{"compound": "monoclinic Ba2SrIn2Se6", "space_group": "C2/m", "method": "hybrid DFT (HSE06)", "computed least direct gap [eV]": 2.15, "computed band gap with spin-orbit coupling [eV]": 2.03}
{"compound": "rhombohedral ordered LaGa0.5Al0.5O3", "space_group": "R-3", "method": "hybrid DFT (HSE06)", "computed least direct gap [eV]": 5.96, "density [g/cm³]": 6.92, "energy above competing phases [meV/atom]": 12}
{"compound": "monoclinic ordered Mg0.25Cd0.5Zn0.25S", "space_group": "Pc", "method": "hybrid DFT (HSE06)", "computed least direct gap [eV]": 3.00, "computed band gap with spin-orbit coupling [eV]": 2.98}
{"compound": "monoclinic ordered BeSiAs1.5P0.5", "space_group": "C2", "method": "hybrid DFT (HSE06)", "computed least direct gap [eV]": 1.67}
{"compound": "orthorhombic MgBe2S3", "space_group": "Cmc21", "method": "hybrid DFT (HSE06)", "computed least direct gap [eV]": 5.06}
{"compound": "orthorhombic CaNb2Se4", "space_group": "Pbcm", "method": "hybrid DFT (HSE06)", "computed least direct gap [eV]": 1.19, "computed band gap with spin-orbit coupling [eV]": 1.01}
{"compound": "orthorhombic TlAsTeO6", "space_group": "Imma", "method": "DFT (r2SCAN)", "computed least direct gap [eV]": 1.73}
{"compound": "BN", "space_group": "P3m1", "method": "hybrid DFT (HSE06)", "computed least direct gap [eV]": 8.22, "observed": "BN (hexagonal (layered), P63/mmc): smallest direct gap 6.42 eV (film, 300 K, photocurrent excitation spectroscopy)"}
{"compound": "monoclinic Ag2CdGeS4", "space_group": "Pc", "method": "hybrid DFT (HSE06)", "computed least direct gap [eV]": 2.04, "computed band gap with spin-orbit coupling [eV]": 2.03, "observed": "Ag2CdGeS4 (Pna21): optical gap 2.32 eV (at an unstated temperature, by diffuse reflectance spectroscopy); Ag2CdGeS4 (Pna21): band gap 2.32 eV (UV/vis/NIR diffuse reflectance)"}
{"compound": "triclinic LuBiSc2(BO3)4", "space_group": "P1", "method": "hybrid DFT (HSE06)", "computed least direct gap [eV]": 5.46, "computed band gap with spin-orbit coupling [eV]": 4.48}
{"compound": "rhombohedral PbSnO3", "space_group": "R-3", "method": "DFT (r2SCAN)", "computed least direct gap [eV]": 3.76, "observed": "PbSnO3 (Fd-3m): band gap 2.8 eV (powder, UV-vis diffuse reflectance)"}
{"compound": "monoclinic LiW3O9F", "space_group": "Cc", "method": "hybrid DFT (HSE06)", "computed least direct gap [eV]": 3.98, "computed band gap with spin-orbit coupling [eV]": 3.63}
{"compound": "BiMg2AlO6", "space_group": "R3", "method": "hybrid DFT (HSE06)", "computed least direct gap [eV]": 3.55, "density [g/cm³]": 5.93, "energy above competing phases [meV/atom]": 44}
{"compound": "Ac6WO12", "space_group": "R-3", "method": "hybrid DFT (HSE06)", "computed least direct gap [eV]": 4.47}
{"compound": "monoclinic HfAs2O7", "space_group": "C2/c", "method": "hybrid DFT (HSE06)", "computed least direct gap [eV]": 6.17, "computed band gap with spin-orbit coupling [eV]": 6.17}
{"compound": "tetragonal KBaScPoO6", "space_group": "P4/nmm", "method": "hybrid DFT (HSE06)", "computed least direct gap [eV]": 2.66}
{"compound": "trigonal Na2Nb4Mo2O17", "space_group": "P321", "method": "hybrid DFT (HSE06)", "computed least direct gap [eV]": 3.61, "computed band gap with spin-orbit coupling [eV]": 3.57, "density [g/cm³]": 4.03, "energy above competing phases [meV/atom]": 13}
{"compound": "orthorhombic KBaInP2", "space_group": "Pbcm", "method": "hybrid DFT (HSE06)", "computed least direct gap [eV]": 1.76}
{"compound": "monoclinic RbLaGeSeS3", "space_group": "P21", "method": "hybrid DFT (HSE06)", "computed least direct gap [eV]": 3.43}
{"compound": "monoclinic LiMg3Ga3Te8", "space_group": "Pc", "method": "hybrid DFT (HSE06)", "computed least direct gap [eV]": 2.45, "computed band gap with spin-orbit coupling [eV]": 2.09}
{"compound": "monoclinic TiGe2O6", "space_group": "C2/c", "method": "DFT (PBEsol)", "computed least direct gap [eV]": 3.32}
{"compound": "tetragonal TiGeO4", "space_group": "I41md", "method": "hybrid DFT (HSE06)", "computed least direct gap [eV]": 3.20, "computed band gap with spin-orbit coupling [eV]": 3.20, "density [g/cm³]": 5.21, "energy above competing phases [meV/atom]": 58}
{"compound": "Cs16W7O29", "space_group": "P1", "method": "hybrid DFT (HSE06)", "computed least direct gap [eV]": 3.46}
{"compound": "NaCa3SbO6", "space_group": "R-3c", "method": "hybrid DFT (HSE06)", "computed least direct gap [eV]": 5.40}
{"compound": "Cu7Al2O10", "space_group": "C2/m", "method": "r²SCANh", "computed least direct gap [eV]": 2.02, "density [g/cm³]": 5.62, "energy above competing phases [meV/atom]": 40}
{"compound": "tetragonal AlIrTa2O8", "space_group": "P-421m", "method": "hybrid DFT (HSE06)", "computed least direct gap [eV]": 3.05, "density [g/cm³]": 9.15, "energy above competing phases [meV/atom]": 35}
{"compound": "Li2Pd2Se", "space_group": "Pn-3m", "method": "hybrid DFT (HSE06)", "computed least direct gap [eV]": 0.43, "computed band gap with spin-orbit coupling [eV]": 0.32}
{"compound": "orthorhombic ZnBeF4", "space_group": "Pnma", "method": "hybrid DFT (HSE06)", "computed least direct gap [eV]": 7.83}
{"compound": "rhombohedral As2S9", "space_group": "R32", "method": "hybrid DFT (HSE06)", "computed least direct gap [eV]": 3.25}
{"compound": "La2Bi3Ga3O12", "space_group": "P63", "method": "hybrid DFT (HSE06)", "computed least direct gap [eV]": 4.54, "computed band gap with spin-orbit coupling [eV]": 4.27, "density [g/cm³]": 6.44, "energy above competing phases [meV/atom]": 37}
{"compound": "NaBi3O3SICl", "space_group": "P21/m", "method": "hybrid DFT (HSE06)", "computed least direct gap [eV]": 2.14}
{"compound": "Mg8InTe6Se3", "space_group": "P1", "method": "HSEsol", "computed least direct gap [eV]": 1.20, "computed band gap with spin-orbit coupling [eV]": 0.90, "density [g/cm³]": 3.94, "energy above competing phases [meV/atom]": 72}